First-principles data

## trigonal platinum ditelluride (P-3m1, trigonal), iodine atom occupying a tellurium lattice site, 1 in 18
r2SCAN+D3(BJ) results
remark: doubtful: the average over energy may be far from the value at the Fermi level itself, and can even change the other way
near-Fermi-level density of states (DOS, window half-width ≈ 0.4 eV): 0.367 states/eV per atom

## orthorhombic PtPdSi2 (platinum palladium silicide) (Pmn21, orthorhombic)
vdW-DF-cx results
near-Fermi-level density of states (DOS, window half-width ≈ 0.4 eV): 0.260 states/eV per atom

## hexagonal MoCu2Rh intermetallic (P-6m2, hexagonal), manganese atom occupying a molybdenum lattice site, 25% Mn
r2SCAN meta-GGA results
near-Fermi-level density of states (DOS, window half-width ≈ 0.4 eV): 0.810 states/eV per atom

## Fe9Co7 (Pm-3m)
DFT-LDA results
near-Fermi-level density of states (DOS, window half-width ≈ 0.4 eV): 0.902 states/eV per atom
DOS spin polarization near EF: -37.68 %
max. atomic spin moment ms: 2.629 μB

## LuSc2N3 (P-3m1)
AM05 results
near-Fermi-level density of states (DOS, window half-width ≈ 0.4 eV): 0.049 states/eV per atom

## cubic EuRu4P12 (europium ruthenium phosphide) (Im-3, cubic), osmium atom occupying a ruthenium lattice site, 1 in 8
DFT-LDA results
remark: doubtful
near-Fermi-level density of states (DOS, window half-width ≈ 0.4 eV): 0.370 states/eV per atom
DOS spin polarization near EF: 45.23 %

## rhombohedral PtTe (platinum telluride) (R-3m, rhombohedral), neutral interstitial nitrogen, 28-atom cell
GGA-PBE results
near-Fermi-level density of states (DOS, window half-width ≈ 0.4 eV): 0.472 states/eV per atom

## bcc potassium
GGA-PBE results
near-Fermi-level density of states (DOS, window half-width ≈ 0.4 eV): 0.785 states/eV per atom

## hexagonal NbWTe4 (niobium tungsten telluride) (P-6m2, hexagonal)
DFT-LDA results
remark: doubtful: the average over energy may be far from the value at the Fermi level itself, and can even change the other way
near-Fermi-level density of states (DOS, window half-width ≈ 0.4 eV): 0.477 states/eV per atom

## cubic SrIrP (strontium iridium phosphide) (P213, cubic)
r2SCAN+rVV10 results
near-Fermi-level density of states (DOS, window half-width ≈ 0.4 eV): 0.230 states/eV per atom

## Ti3W3Ir2 (Pmm2)
GGA-PBEsol results
near-Fermi-level density of states (DOS, window half-width ≈ 0.4 eV): 0.720 states/eV per atom

## tetragonal LiAlSi (lithium aluminum silicide) (P4/nmm, tetragonal)
GGA-PBE results
near-Fermi-level density of states (DOS, window half-width ≈ 0.4 eV): 0.172 states/eV per atom

## Hf2ZrAl (Pmm2), Ti substituting for Al, 12.5% Ti
GGA-PBEsol results
near-Fermi-level density of states (DOS, window half-width ≈ 0.4 eV): 0.950 states/eV per atom

## rock salt titanium nitride (Fm-3m, cubic), neutral titanium vacancy, 32-atom cell
GGA-PBEsol results
near-Fermi-level density of states (DOS, window half-width ≈ 0.4 eV): 0.398 states/eV per atom

## rhombohedral TiTaCN (R3m, rhombohedral)
DFT-LDA results
near-Fermi-level density of states (DOS, window half-width ≈ 0.4 eV): 0.334 states/eV per atom

## MnPTe3, germanium atom occupying a phosphorus lattice site in a sheet, 1 in 6
GGA-PBE results
near-Fermi-level density of states (DOS, window half-width ≈ 0.4 eV): 0.474 states/eV per atom
DOS spin polarization near EF: 36.51 %
total spin magnetic moment of the cell: 25.09 μB
max. atomic spin moment ms: 3.916 μB

## cubic molybdenum antimonide (Im-3m, cubic), cadmium atom occupying an antimony lattice site (7-fold site), 3.57% Cd
GGA-PBEsol results
remark: doubtful: the average over energy may be far from the value at the Fermi level itself, and can even change the other way
near-Fermi-level density of states (DOS, window half-width ≈ 0.4 eV): 0.638 states/eV per atom

## ZrTiInN (P-6m2), neutral In vacancy (next to 6 In and 6 Ti), 32-atom cell
r2SCAN+D3(BJ) results
near-Fermi-level density of states (DOS, window half-width ≈ 0.4 eV): 0.512 states/eV per atom

## trigonal SnSi2Ge3 (P3m1, trigonal)
r2SCAN meta-GGA results
near-Fermi-level density of states (DOS, window half-width ≈ 0.4 eV): 0.050 states/eV per atom

## cubic gold diantimonide (Pa-3, cubic), phosphorus atom occupying an antimony lattice site, 1 in 16
r2SCAN meta-GGA results
near-Fermi-level density of states (DOS, window half-width ≈ 0.4 eV): 0.391 states/eV per atom

## monoclinic Ni3Pt5GeSi7 (Pm, monoclinic)
GGA-PBEsol results
near-Fermi-level density of states (DOS, window half-width ≈ 0.4 eV): 0.298 states/eV per atom

## orthorhombic hafnium (Cmcm, orthorhombic), under +0.75% of biaxial strain in the (10-10) plane
AM05 results
near-Fermi-level density of states (DOS, window half-width ≈ 0.4 eV): 0.900 states/eV per atom

## Pd2Si (Pnma), neutral Pd-on-Si antisite, 24-atom cell
GGA-PBEsol results
near-Fermi-level density of states (DOS, window half-width ≈ 0.4 eV): 0.326 states/eV per atom

## rhombohedral Al5N2P2As (R3m, rhombohedral), neutral interstitial copper, 30-atom cell
r2SCAN meta-GGA results
near-Fermi-level density of states (DOS, window half-width ≈ 0.4 eV): 0.121 states/eV per atom

## tetragonal silver antimony selenide (P4/mmm, tetragonal)
r2SCAN meta-GGA results
near-Fermi-level density of states (DOS, window half-width ≈ 0.4 eV): 0.349 states/eV per atom

## A15 Ti3Ir (Pm-3n, cubic), neutral titanium antisite on the iridium site, 32-atom cell
GGA-PBE results
remark: doubtful: the average over energy may be far from the value at the Fermi level itself, and can even change the other way
near-Fermi-level density of states (DOS, window half-width ≈ 0.4 eV): 1.395 states/eV per atom

## TiRu2Al (P4/mmm)
optB88-vdW results
near-Fermi-level density of states (DOS, window half-width ≈ 0.4 eV): 0.547 states/eV per atom

## rhombohedral GaBSb2 (R3m, rhombohedral), neutral antimony vacancy (next to 3 B and 1 Ga), 28-atom cell
r2SCAN meta-GGA results
near-Fermi-level density of states (DOS, window half-width ≈ 0.4 eV): 0.159 states/eV per atom

## tetragonal Ni6TlAlN2 (nickel thallium aluminum nitride) (P4/mmm, tetragonal), neutral aluminum vacancy, 40-atom cell
r2SCAN meta-GGA results
near-Fermi-level density of states (DOS, window half-width ≈ 0.4 eV): 0.524 states/eV per atom

## spinel CuCr4FeS8
GGA-PBEsol results
remark: not the ground state
near-Fermi-level density of states (DOS, window half-width ≈ 0.4 eV): 0.582 states/eV per atom
DOS spin polarization near EF: 5.77 %
max. atomic spin moment ms: 2.743 μB
experimental value: ordered moment = 3.06 μB (powder, for Fe, neutron diffraction)

## monoclinic ordered Si1.5Ge0.5C (Pm, monoclinic)
r2SCAN meta-GGA results
near-Fermi-level density of states (DOS, window half-width ≈ 0.4 eV): 0.088 states/eV per atom

## Si3C (P-4m2)
GGA-PBE results
near-Fermi-level density of states (DOS, window half-width ≈ 0.4 eV): 0.128 states/eV per atom